DFT results

[r2SCAN meta-GGA] Be₄CdTe₅ in I-4m2, #119, uniaxial strain ε = -1.6% along [001]: energy relative to the unstrained cell = 1.328 meV/atom, uniaxial stress, positive in tension = -1.054 GPa
[DD-RSH-CAM] post-perovskite MgGeO₃, -1% (010) biaxial strain: computed band gap = 6.72 eV [observed: unstrained MgGeO3 (Pbca): optical gap = 5.68 eV (polycrystal, 295 K, diffuse reflectance)]
[DFT (PBEsol)] Pt₄Al₃Ga in Im-3m, #229: formation energy = -0.82 eV per atom
[vdW-DF3-opt1] Pt₂CoAl₃ in P4/mmm, #123, uniaxial strain ε = +1.5% along [110]: volume = 13.4 Å³ per atom